DFT results

AgAu2Sn3 (P-3m1, trigonal) | DFT-PBEsol | calculated electronic band gap 0.0 eV
B5N6Sb (Cm, monoclinic) | DFT (LDA) | CBM effective mass 1.06 m_0
Cd5S3Se2 (R3m), +1% biaxial strain in the (0001) plane | PET-MAD-S 1.6 (machine-learned potential) | mean atomic volume 27 Å3/atom
NiSiV (F-43m, cubic), biaxially strained by +4.5% in the (111) plane | DFT (LDA) | density of states within about 0.2 eV of the Fermi energy 1.351 states/eV per atom | Fermi velocity averaged over the Fermi surface 1.244 10⁵ m/s | electron spin polarization in an energy window around EF 85.57 % | maximum local spin moment 0.934 μB
Bi2Sb4Se2Te7 (C2/m, monoclinic), +0.8% [010] uniaxial strain | DFT (LDA) | strain energy per atom 0.331 meV per atom | uniaxial stress (tension positive) 0.437 GPa
La3Fe7Pt2 (R-3m) | DFT-PBE | unit-cell parameter a 5.265 Å | c-axis lattice parameter 25.95 Å
NbW (Cmmm, orthorhombic) | DFT-r2SCAN | K0 244 GPa
CoNi4Si10 (R-3m) | MACE-MPA-0 (machine-learned potential) | C44 50.29 GPa | Poisson's ratio (Voigt–Reuss–Hill average) 0.355 | longitudinal wave speed cL in a polycrystal 7.210 km/s | polycrystalline transverse sound velocity 3.420 km/s | ΘD (elastic) 483.0 K
Hf2O8SiSn (I-4m2, tetragonal) | DFT-PBEsol | C44 53.29 GPa | Poisson's ratio (Voigt–Reuss–Hill average) 0.352 | longitudinal wave speed cL in a polycrystal 6.387 km/s | polycrystalline transverse sound velocity 3.051 km/s | ΘD (elastic) 447.2 K
CoFe2Ni (P2/m, monoclinic) | PET-OMat-S (machine-learned potential) | mean atomic volume 11 Å3/atom
CaMoO6Sr2 (Fm-3m, cubic), under 3 GPa pressure | PET-OMat-S (machine-learned potential) | lowest zone-centre optic mode frequency (negative when imaginary) -178.4 1/cm
In8WSSe6 (P3m1), +2.25% shear strain between [1-100] and [11-20] | DFT (LDA) | density of states within about 0.4 eV of the Fermi energy 0.261 states/eV per atom
pyrite-type ruthenium ditelluride | HSE03 | calculated lowest direct band-gap energy E_dir 0.853 eV
skutterudite iridium triantimonide | PET-OMat-S (machine-learned potential) | longitudinal wave speed cL in a polycrystal 4.375 km/s | polycrystalline transverse sound velocity 2.470 km/s | ΘD (elastic) 276.4 K; vs measured: longitudinal speed of sound = 4675 m/s (skutterudite, 298 K, ultrasonic), transverse speed of sound = 2717 m/s (skutterudite, 298 K, ultrasonic), Debye temperature = 303 K (skutterudite)
GeS2Sb2Te2 (R3m, rhombohedral), under 6 GPa pressure | rev-vdW-DF2 | mean atomic volume 24 Å3/atom
cubic double perovskite strontium nickel molybdate, biaxially strained by -1% in the (001) plane | DFT-PBEsol | mean atomic volume 12 Å3/atom; vs measured: unstrained Sr2NiMoO6 (I4/m): volume = 12.16 Å³/atom (diffraction)
CoFeMn (P3m1, trigonal), +2.4% [11-20] uniaxial strain | DFT-r2SCAN | density of states within about 0.2 eV of the Fermi energy 0.924 states/eV per atom | Fermi velocity averaged over the Fermi surface 2.969 10⁵ m/s | electron spin polarization in an energy window around EF 16.88 % | maximum local spin moment 2.679 μB
SSeSn2 (Pmm2, orthorhombic), -1.5% strain along [010], no Poisson relaxation | PET-OMat-S (machine-learned potential) (remark: without LO-TO splitting) | highest phonon wavenumber at q = 0 (without LO–TO splitting) 133 1/cm
Ag2BrCl2Li (P3m1, trigonal), +3% (0001) biaxial strain, out-of-plane dimension fixed | DFT-PBEsol (remark: doubtful) | reciprocal of the direction-averaged inverse hole effective mass 1.341 m_0
zinc oxide (ZnO) (F-43m, cubic) | rev-vdW-DF2 | Hill shear modulus 38.91 GPa | aggregate Young's modulus Y (VRH) 106.5 GPa | E − E(P42/mnm) -26.75 meV per atom | Poisson's ratio (Voigt–Reuss–Hill average) 0.369 | longitudinal wave speed cL in a polycrystal 5.799 km/s; vs measured: ZnO (P63mc): shear modulus = 45.6 GPa (polycrystal, 298 K, density 5700 kg/m3, read from graph), Young's modulus = 123.6 GPa (single crystal, 298 K), Poisson's ratio = 0.36 (polycrystal, 298 K), longitudinal speed of sound = 6350 m/s
GeO4Si (P21212, orthorhombic) | HSE06@PBE | calculated lowest direct band-gap energy E_dir 4.780 eV
HgMgSe2 (R3m, rhombohedral), biaxially strained by -1.6% in the (0001) plane | DFT-PBE | εzz (z normal to the (0001) plane) 1.364 %
simple cubic antimony | DFT (LDA) (remark: doubtful) | density of states within about 0.4 eV of the Fermi energy 0.498 states/eV per atom
L12 Ni3Pd | DFT-PBEsol | formation energy 0.0 eV atom⁻¹